Benchmark for tetragonal YOCl (P4/nmm)

Lattice constant a: calculated: PBE 3.909 Å; PBEsol 3.864 Å; r²SCAN 3.892 Å | experiment: 3.895 Å (powder X-ray diffraction); 3.89 Å (PbFCl type); 3.908 Å
Lattice constant c: calculated: r²SCAN 6.693 Å; PBE 6.757 Å; PBEsol 6.574 Å | experiment: 6.59 Å (PbFCl type); 6.597 Å (PbFCl type); 6.605 Å
Formation energy: calculated: SevenNet-l3i5+D3(BJ) (machine-learned potential) -3.197 eV/atom; PBEsol -3.209 eV/atom; r2SCAN+D4 -3.49 eV/atom; SevenNet-0 (machine-learned potential) -3.114 eV/atom; SevenNet-l3i5 (machine-learned potential) -3.058 eV/atom; MACE-MPA-0 (machine-learned potential) -3.204 eV/atom; vdW-DF3-opt2 -3.36 eV/atom; optB86b-vdW -3.35 eV/atom; PBE -3.096 eV/atom; rev-vdW-DF2 -3.322 eV/atom; r2SCAN+rVV10 -3.51 eV/atom; HSE06 -3.249 eV/atom; r²SCAN -3.425 eV/atom; GAM -2.761 eV/atom | experiment: -1005 kJ/mol, or -3.472 eV/atom (formation enthalpy, powder, 298 K, solution calorimetry in 4 N HCl); -1020 kJ/mol, or -3.53 eV/atom (formation enthalpy, powder, 298 K, oxide melt drop solution calorimetry)